DFT results

TiMo2Au (P4/nmm) by r²SCAN -> V/N 16.1 Å³ per atom
bixbyite In₂O₃ by r2SCAN+U -> V/N 13.1 Å³ per atom [lab value: volume = 12.94 Å³/atom (diffraction)]
tetragonal BaZrO₃ (I4/mcm) by r²SCAN -> V/N 14.9 Å³ per atom [lab value: BaZrO3 (Pm-3m): volume = 14.73 Å³/atom (diffraction)]
Ag2NiO2 (R-3m) by r2SCAN+U -> V/N 11.9 Å³ per atom [lab value: volume = 11.82 Å³/atom (diffraction)]
rhombohedral CsTe₂O₆ (R3̄m) by r²SCAN -> V/N 15.8 Å³ per atom [lab value: volume = 15.55 Å³/atom (298 K, diffraction)]
rhombohedral RbPaBr₆ (R3̄m) by vdW-DF-cx -> V/N 37.5 Å³ per atom
Ni8N (Pmma) by r²SCAN -> V/N 10.3 Å³ per atom
triclinic PdIn₁₄Ge₆S₂₈ (P1̄) by r2SCANh -> V/N 23.0 Å³ per atom
PdCO3 (P21/m) by HSE06+D3 -> V/N 11.8 Å³ per atom
trigonal CsZr₂₇Bi₁₈N₁₈ (P3m1) by r²SCAN -> V/N 23.1 Å³ per atom
CsMo4N5 (P4/mmm) by r²SCAN -> V/N 15.0 Å³ per atom
BaTb2S4 (Pnma) by r²SCAN -> V/N 26.0 Å³ per atom
cubic Cs₂InAlF₆ (Fm3̄m) by HSE06 -> V/N 18.8 Å³ per atom
monoclinic PbVO₄ (C2/c) by r2SCAN+U -> V/N 15.7 Å³ per atom
orthorhombic RaSmCdPSe₂ (Pnma) by r2SCAN+rVV10 -> V/N 28.2 Å³ per atom
rhombohedral Mg₂SiO₄ (R3̄) by HSE06 -> V/N 12.5 Å³ per atom [lab value: Mg2SiO4 (Pnma): volume = 10.34 Å³/atom (296 K, diffraction)]